crystal  symmetry  case  theory  remark  result  experiment
tetragonal RbV2S2O  P4/mmm, tetragonal  on the lattice of CsV2S2O  MACE-MPA-0 (machine-learned potential)  -  isotropic shear modulus μ (Hill approximation) 16.18 GPa; Hill Young's modulus E_H 40.63 GPa; polycrystalline Poisson's ratio ν (Hill average) 0.256; v_L (polycrystal) 3.731 km s⁻¹; speed of sound (shear waves, polycrystal) 2.137 km s⁻¹; Debye characteristic temperature from elastic data 256.6 K  -
monoclinic C6Cl4S4  P21/c, monoclinic  -  PET-MAD-S 1.6+D3(BJ) (machine-learned potential)  -  isotropic shear modulus μ (Hill approximation) 3.83 GPa; Hill Young's modulus E_H 10.17 GPa; polycrystalline Poisson's ratio ν (Hill average) 0.327  -
trigonal MgCd5S2Te4  P3m1, trigonal  -  PET-OMat-S (machine-learned potential)  -  isotropic shear modulus μ (Hill approximation) 13.41 GPa; Hill Young's modulus E_H 36.07 GPa; elastic stiffness coefficient c11 57.00 GPa; elastic stiffness coefficient c12 31.21 GPa; elastic stiffness coefficient c13 26.43 GPa; elastic stiffness coefficient c33 65.70 GPa  -
trigonal Ir3Ni2Cu  P3m1, trigonal  -  PET-OMat-S (machine-learned potential)  -  isotropic shear modulus μ (Hill approximation) 98.65 GPa; Hill Young's modulus E_H 260.4 GPa; elastic stiffness coefficient c11 424.0 GPa; elastic stiffness coefficient c12 177.8 GPa; elastic stiffness coefficient c13 151.3 GPa; elastic stiffness coefficient c33 367.0 GPa  -
hexagonal U2NiHgSn2  P-6m2, hexagonal  -  PET-OMat-S (machine-learned potential)  -  isotropic shear modulus μ (Hill approximation) 30.29 GPa; Hill Young's modulus E_H 80.74 GPa; elastic stiffness coefficient c11 122.4 GPa; elastic stiffness coefficient c12 92.37 GPa; elastic stiffness coefficient c13 52.95 GPa; elastic stiffness coefficient c33 101.0 GPa  -
monoclinic Ti2NbMoC3  Cm, monoclinic  -  PET-OMat-S (machine-learned potential)  -  isotropic shear modulus μ (Hill approximation) 130.1 GPa; Hill Young's modulus E_H 326.4 GPa; polycrystalline Poisson's ratio ν (Hill average) 0.254; v_L (polycrystal) 7.819 km s⁻¹; speed of sound (shear waves, polycrystal) 4.490 km s⁻¹; Debye characteristic temperature from elastic data 652.5 K  -
monoclinic Li2Ge2S3  C2/m, monoclinic  -  PET-MAD-S 1.6 (machine-learned potential)  -  isotropic shear modulus μ (Hill approximation) 18.75 GPa; Hill Young's modulus E_H 44.96 GPa; polycrystalline Poisson's ratio ν (Hill average) 0.199; v_L (polycrystal) 4.095 km s⁻¹; speed of sound (shear waves, polycrystal) 2.510 km s⁻¹; Debye characteristic temperature from elastic data 302.1 K  -
trigonal ZrTi3C2Se2  P3m1, trigonal  -  PET-OMat-S (machine-learned potential)  -  isotropic shear modulus μ (Hill approximation) 112.0 GPa; Hill Young's modulus E_H 270.3 GPa; elastic stiffness coefficient c11 289.4 GPa; elastic stiffness coefficient c12 75.87 GPa; elastic stiffness coefficient c13 89.54 GPa; elastic stiffness coefficient c33 292.5 GPa  -
hexagonal Al2TeSe  P63mc, hexagonal  -  PET-MAD-S 1.6+D3(BJ) (machine-learned potential)  -  isotropic shear modulus μ (Hill approximation) 16.64 GPa; Hill Young's modulus E_H 41.19 GPa; elastic stiffness coefficient c11 81.21 GPa; elastic stiffness coefficient c12 19.58 GPa; elastic stiffness coefficient c13 8.82 GPa; elastic stiffness coefficient c33 29.79 GPa  -
rhombohedral Sc6C3N2  R-3m, rhombohedral  -  MACE-MPA-0 (machine-learned potential)  -  isotropic shear modulus μ (Hill approximation) 44.85 GPa; Hill Young's modulus E_H 117.7 GPa; elastic stiffness coefficient c11 206.3 GPa; elastic stiffness coefficient c12 130.0 GPa; elastic stiffness coefficient c13 74.77 GPa; elastic stiffness coefficient c33 94.41 GPa  -
orthorhombic HgTe  Pnma, orthorhombic  -  r2SCAN+D3(BJ)  -  isotropic shear modulus μ (Hill approximation) 9.01 GPa; Hill Young's modulus E_H 23.60 GPa; polycrystalline Poisson's ratio ν (Hill average) 0.310; v_L (polycrystal) 2.002 km s⁻¹; speed of sound (shear waves, polycrystal) 1.050 km s⁻¹  HgTe (F-43m): shear modulus 14.7 GPa, Young's modulus 39.4 GPa (290 K, Hill average from single-crystal stiffnesses), Poisson's ratio 0.344 (isotropic average of measured elastic constants), longitudinal speed of sound 2.76 km/s (298 K)
tetragonal Y2AuAg3  P4mm, tetragonal  -  SevenNet-0 (machine-learned potential)  -  isotropic shear modulus μ (Hill approximation) 20.11 GPa; Hill Young's modulus E_H 55.38 GPa; elastic stiffness coefficient c11 85.66 GPa; elastic stiffness coefficient c12 65.56 GPa; elastic stiffness coefficient c13 64.06 GPa; elastic stiffness coefficient c33 129.3 GPa  -
L12 Pd3Sn  Pm-3m  -  PBEsol  -  isotropic shear modulus μ (Hill approximation) 67.55 GPa; Hill Young's modulus E_H 180.0 GPa; elastic stiffness coefficient c11 246.2 GPa; elastic stiffness coefficient c12 145.8 GPa; elastic stiffness coefficient c44 82.45 GPa; polycrystalline Poisson's ratio ν (Hill average) 0.333  -
monoclinic In3Al3As4Sb2  Cm, monoclinic  -  PET-OMAD-S (machine-learned potential)  -  isotropic shear modulus μ (Hill approximation) 25.59 GPa; Hill Young's modulus E_H 66.31 GPa; polycrystalline Poisson's ratio ν (Hill average) 0.295; Vickers hardness (empirical model) 3.864 GPa; v_L (polycrystal) 4.249 km s⁻¹; speed of sound (shear waves, polycrystal) 2.289 km s⁻¹  -
tetragonal Lu6Cu2ZnAg3  I4mm, tetragonal  -  SevenNet-l3i5 (machine-learned potential)  -  isotropic shear modulus μ (Hill approximation) 23.69 GPa; Hill Young's modulus E_H 64.26 GPa; elastic stiffness coefficient c11 107.7 GPa; elastic stiffness coefficient c12 50.19 GPa; elastic stiffness coefficient c13 62.34 GPa; elastic stiffness coefficient c33 106.0 GPa  -
orthorhombic PuSi2  Cmmm, orthorhombic  -  PET-OMat-S (machine-learned potential)  -  isotropic shear modulus μ (Hill approximation) 54.80 GPa; Hill Young's modulus E_H 133.8 GPa; largest normal-mode wavenumber at the simulation cell's Brillouin-zone center 444.6 cm⁻¹; polycrystalline Poisson's ratio ν (Hill average) 0.221; v_L (polycrystal) 4.120 km s⁻¹; speed of sound (shear waves, polycrystal) 2.466 km s⁻¹  -
monoclinic La3Te2S2  C2/m, monoclinic  -  MACE-MPA-0 (machine-learned potential)  -  isotropic shear modulus μ (Hill approximation) 19.40 GPa; Hill Young's modulus E_H 49.57 GPa; polycrystalline Poisson's ratio ν (Hill average) 0.277; v_L (polycrystal) 3.467 km s⁻¹; speed of sound (shear waves, polycrystal) 1.925 km s⁻¹; Debye characteristic temperature from elastic data 198.3 K  -
tetragonal Sr4Bi2Se  I4/mmm, tetragonal  -  PBEsol  -  isotropic shear modulus μ (Hill approximation) 10.93 GPa; Hill Young's modulus E_H 29.40 GPa; polycrystalline Poisson's ratio ν (Hill average) 0.345  -
Na2Ge2Se5  P21/c  -  MACE-MPA-0 (machine-learned potential)  -  isotropic shear modulus μ (Hill approximation) 3.56 GPa; Hill Young's modulus E_H 9.77 GPa; polycrystalline Poisson's ratio ν (Hill average) 0.373; v_L (polycrystal) 2.202 km s⁻¹; speed of sound (shear waves, polycrystal) 0.991 km s⁻¹; Debye characteristic temperature from elastic data 107.3 K  -
CsGeO6Br  P312  -  PBEsol  -  isotropic shear modulus μ (Hill approximation) 28.41 GPa; Hill Young's modulus E_H 73.70 GPa; elastic stiffness coefficient c11 163.8 GPa; elastic stiffness coefficient c12 70.68 GPa; elastic stiffness coefficient c13 18.37 GPa; elastic stiffness coefficient c33 71.12 GPa  -
orthorhombic BaPb3S4  Cmmm, orthorhombic  -  AM05  -  isotropic shear modulus μ (Hill approximation) 28.57 GPa; Hill Young's modulus E_H 72.70 GPa; polycrystalline Poisson's ratio ν (Hill average) 0.272; v_L (polycrystal) 3.720 km s⁻¹; speed of sound (shear waves, polycrystal) 2.081 km s⁻¹  -
orthorhombic La3TaS7  Cmcm, orthorhombic  -  SevenNet-l3i5 (machine-learned potential)  -  isotropic shear modulus μ (Hill approximation) 21.04 GPa; Hill Young's modulus E_H 55.12 GPa; polycrystalline Poisson's ratio ν (Hill average) 0.310; v_L (polycrystal) 3.923 km s⁻¹; speed of sound (shear waves, polycrystal) 2.059 km s⁻¹; Debye characteristic temperature from elastic data 234.4 K  -
orthorhombic HfTi2Fe3Rh3Ga3  Imm2, orthorhombic  -  PET-OMat-S (machine-learned potential)  -  isotropic shear modulus μ (Hill approximation) 98.44 GPa; Hill Young's modulus E_H 251.6 GPa; polycrystalline Poisson's ratio ν (Hill average) 0.278; v_L (polycrystal) 5.764 km s⁻¹; speed of sound (shear waves, polycrystal) 3.195 km s⁻¹; Debye characteristic temperature from elastic data 442.1 K  -
monoclinic Cd3AsCl3  Pm, monoclinic  -  PET-OMAD-S (machine-learned potential)  -  isotropic shear modulus μ (Hill approximation) 8.97 GPa; Hill Young's modulus E_H 23.73 GPa; polycrystalline Poisson's ratio ν (Hill average) 0.323; v_L (polycrystal) 2.943 km s⁻¹; speed of sound (shear waves, polycrystal) 1.503 km s⁻¹; Debye characteristic temperature from elastic data 159.6 K  -
tetragonal WOCl4  I4, tetragonal  -  vdW-DF3-opt1  -  isotropic shear modulus μ (Hill approximation) 12.01 GPa; Hill Young's modulus E_H 29.50 GPa; elastic stiffness coefficient c11 20.20 GPa; elastic stiffness coefficient c12 10.75 GPa; elastic stiffness coefficient c13 9.48 GPa  -
tetragonal ScRh  P4/mmm, tetragonal  -  HSE06  -  isotropic shear modulus μ (Hill approximation) 72.11 GPa; Hill Young's modulus E_H 186.9 GPa; polycrystalline Poisson's ratio ν (Hill average) 0.296; v_L (polycrystal) 5.781 km s⁻¹; speed of sound (shear waves, polycrystal) 3.110 km s⁻¹; Debye characteristic temperature from elastic data 406.3 K  ScRh (CsCl type, Pm-3m): Debye temperature 409 K (calorimetric, extrapolated to 0 K)
monoclinic AgZn2GaS2Se2  Cm, monoclinic  -  SevenNet-0+D3(BJ) (machine-learned potential)  -  isotropic shear modulus μ (Hill approximation) 16.90 GPa; Hill Young's modulus E_H 46.50 GPa; polycrystalline Poisson's ratio ν (Hill average) 0.376; v_L (polycrystal) 4.125 km s⁻¹; speed of sound (shear waves, polycrystal) 1.842 km s⁻¹; Debye characteristic temperature from elastic data 220.5 K  -
orthorhombic In3Al2P4As  Imm2, orthorhombic  -  PBEsol  -  isotropic shear modulus μ (Hill approximation) 35.66 GPa; Hill Young's modulus E_H 91.78 GPa; polycrystalline Poisson's ratio ν (Hill average) 0.287; Vickers hardness (empirical model) 5.385 GPa; v_L (polycrystal) 5.348 km s⁻¹  -
monoclinic SnMn2SeS2  C2/m, monoclinic  -  PET-OMat-S (machine-learned potential)  not the ground state  isotropic shear modulus μ (Hill approximation) 24.16 GPa; Hill Young's modulus E_H 57.28 GPa; polycrystalline Poisson's ratio ν (Hill average) 0.185; v_L (polycrystal) 3.442 km s⁻¹; speed of sound (shear waves, polycrystal) 2.139 km s⁻¹; Debye characteristic temperature from elastic data 260.9 K  -
Sc2Ag2Cu2CdIn  P-4m2  -  PET-MAD-S 1.6 (machine-learned potential)  -  isotropic shear modulus μ (Hill approximation) 26.17 GPa; Hill Young's modulus E_H 71.09 GPa; elastic stiffness coefficient c11 139.3 GPa; elastic stiffness coefficient c12 32.80 GPa; elastic stiffness coefficient c13 78.07 GPa; elastic stiffness coefficient c33 94.81 GPa  -
rhombohedral BaPdAuGa  R3m, rhombohedral  on the lattice of BaPdCuGa  SevenNet-0 (machine-learned potential)  -  isotropic shear modulus μ (Hill approximation) 22.58 GPa; Hill Young's modulus E_H 61.73 GPa; elastic stiffness coefficient c11 117.3 GPa; elastic stiffness coefficient c12 69.78 GPa; elastic stiffness coefficient c13 57.10 GPa; elastic stiffness coefficient c33 98.54 GPa  -
tetragonal Ag12NiIn3  P4/mmm, tetragonal  -  SevenNet-l3i5 (machine-learned potential)  -  isotropic shear modulus μ (Hill approximation) 13.15 GPa; Hill Young's modulus E_H 37.55 GPa; elastic stiffness coefficient c11 105.4 GPa; elastic stiffness coefficient c12 76.64 GPa; elastic stiffness coefficient c13 80.18 GPa; elastic stiffness coefficient c33 100.2 GPa  -